First-principles data

According to rVV10, monoclinic Ta4ReTe10 in Cm (ε_biax = -2% in the (001) plane) has a DOS near E_F (about ±0.4 eV) of 0.546 states/eV per atom, a strain energy per atom of 5.947 meV per atom and a mean in-plane normal stress in the tension-positive convention of -1.670 GPa.
At the GLLB-SC level, orthorhombic cadmium zirconate in Pnma (under an applied pressure of 20 GPa) shows a calculated E_g of 5.3 eV.
According to PET-MAD-S 1.6 (machine-learned potential), tetragonal MoPt4 in I4/mmm has a ΔE_f of -0.2 eV per atom.
According to r2SCAN, SrLiBi in P-6m2 has a harmonic average of the effective mass of holes over crystal directions of 0.369 m_e, a shear modulus (VRH average) of 21.81 GPa, a Hill-averaged Young's modulus of 52.82 GPa, an elastic constant C11 of 72.93 GPa and an elastic constant C12 of 16.75 GPa.
At the HSE06+D3(BJ) level, triclinic C30H32N2O2 in P-1 (under an applied pressure of 2 GPa) (remark: doubtful: the cell isn't fully relaxed; without LO-TO splitting) shows a highest Γ-point phonon frequency of 3242 1/cm.
At the PBEsol level, Cs2UO2Cl4 in C2/m shows a volume per atom of 29 Å³ per atom. Measurements on Cs2UO2Cl4 (C2/m) find a volume of 28.39 Å³/atom (20 K, diffraction).
At the TM level, orthorhombic Gd3NbO7 in C2221 (strained +1.5% in shear between [010] and [100]) shows a largest local spin magnetic moment μ_spin of 6.749 Bohr magnetons.
According to r2SCAN+rVV10, tetragonal Sn4HgSeTe4 in I4mm has a volume per atom of 30 Å³ per atom.